Simulation summary

Formula & Space group & Case & Theory & Remark & Result & lab value \\
\hline
ScVO$_{4}$ (scandium vanadate) & Cmcm, no. 63 & - & SevenNet-0+D3(BJ) (machine-learned potential) & without LO-TO splitting & highest-frequency Γ mode without LO–TO splitting 904 cm⁻¹ & ScVO4 (I41/a): highest zone-centre phonon = 826.1 cm⁻¹ (powder, Raman) \\
Ba$_{2}$Cu$_{2}$HfSe$_{3}$S$_{2}$ & C2/m, no. 12 & - & WC & doubtful: it includes the strain energy of another functional's geometry & E$_{form}$ -1.4 eV per atom & - \\
GaAl2Sb3 & Immm & - & HSE06 & - & near-Fermi-level density of states (DOS, window half-width ≈ 0.2 eV) 0.324 states/eV per atom & - \\
CaAuAs & P6$_{3}$mc, no. 186 & - & BEEF-vdW & - & bulk modulus B 53 GPa & - \\
Ti$_{2}$N (dititanium nitride) & R$\bar{3}$m, no. 166 & on the lattice of Hf2N & OFR2 & - & near-Fermi-level density of states (DOS, window half-width ≈ 0.2 eV) 0.953 states/eV per atom; mean magnitude of the group velocity on the Fermi surface 2.593 10⁵ m/s & - \\
NaIn$_{2}$Cl$_{3}$ & Immm, no. 71 & - & r2SCAN & - & conduction-band effective mass 0.43 m_0 & - \\
NaAg$_{3}$Br$_{3}$I & P4/mmm, no. 123 & - & SG4 & - & E$_{form}$ -0.6 eV per atom & - \\
K$_{2}$SeO$_{4}$ (potassium selenate) & I4/mmm, no. 139 & - & HSE06 & - & calculated lowest direct band-gap energy E$_{dir}$ 2.777 eV & - \\
ZrCoAl5 & P4/mmm & - & PBEsol & - & E$_{form}$ -0.5 eV per atom & - \\
ZnBiI & Cmcm, no. 63 & - & LDA & - & atomic volume 33 Å³/atom & - \\
PtAg$_{3}$ & Pm$\bar{3}$m, no. 221 & +2% uniaxial strain along [001], other dimensions held & WC & - & lowest zone-centre optic mode frequency (negative when imaginary) 112.2 cm⁻¹ & - \\
Pt$_{2}$CuGa & Pmmm, no. 47 & - & WC & - & near-Fermi-level density of states (DOS, window half-width ≈ 0.2 eV) 0.254 states/eV per atom; mean magnitude of the group velocity on the Fermi surface 8.609 10⁵ m/s & - \\
SrCaRu$_{2}$P$_{2}$ & Imma, no. 74 & - & HSE06 & - & E$_{form}$ -1.0 eV per atom & - \\
BaSr$_{2}$Tl$_{3}$Sn$_{3}$H$_{3}$ & R3, no. 146 & - & MACE-MPA-0 (machine-learned potential) & - & E$_{form}$ -0.3 eV per atom & - \\
GaAl5PAs5 & P3m1 & - & PBEsol & doubtful & average ε$_{∞}$ 9.836; directionally averaged long-wavelength refractive index 3.136 & - \\
MgSc$_{2}$Ga & Fm$\bar{3}$m, no. 225 & - & BLYP & - & near-Fermi-level density of states (DOS, window half-width ≈ 0.2 eV) 0.780 states/eV per atom; mean magnitude of the group velocity on the Fermi surface 2.493 10⁵ m/s & - \\
WPtRh & P4/nmm, no. 129 & on the lattice of WPtCu & GAM & - & near-Fermi-level density of states (DOS, window half-width ≈ 0.2 eV) 1.316 states/eV per atom & - \\
Be$_{2}$CdZn$_{2}$Te$_{5}$ & R3m, no. 160 & - & SevenNet-l3i5 (machine-learned potential) & - & bulk modulus B 44 GPa & - \\
Al$_{7}$P$_{5}$Sb$_{2}$ & R3m, no. 160 & - & r2SCAN & - & orientationally averaged effective hole mass (harmonic average) 0.285 m_0 & - \\
CaMg$_{2}$Cu$_{4}$ & I4/mmm, no. 139 & - & LDA & - & atomic volume 16 Å³/atom & - \\
K$_{2}$CdHgSb$_{2}$ & P$\bar{6}$m2, no. 187 & - & PET-MAD-S 1.6 (machine-learned potential) & - & shear modulus (VRH average) 17.33 GPa; VRH Young's modulus 42.08 GPa; elastic stiffness constant C$_{11}$ 77.03 GPa; elastic stiffness constant C$_{12}$ 23.38 GPa; elastic stiffness constant C$_{13}$ 9.07 GPa; elastic stiffness constant C$_{33}$ 24.13 GPa & - \\
InAl$_{2}$NP$_{2}$ & I$\bar{4}$m2, no. 119 & -3% uniaxial strain along [001] & HSE06 & - & calculated lowest direct band-gap energy E$_{dir}$ 1.330 eV & - \\
Ag$_{2}$GeS$_{2}$Te & Cmc2$_{1}$, no. 36 & - & PBEsol+D3(BJ) & - & atomic volume 24 Å³/atom & - \\
TaPt2 & Immm & - & TM & - & near-Fermi-level density of states (DOS, window half-width ≈ 0.2 eV) 0.512 states/eV per atom; mean magnitude of the group velocity on the Fermi surface 6.162 10⁵ m/s; unscreened plasma energy averaged over polarisation directions 6.032 eV; direction-averaged ρλ 9.314 10⁻¹⁶ Ω m² & - \\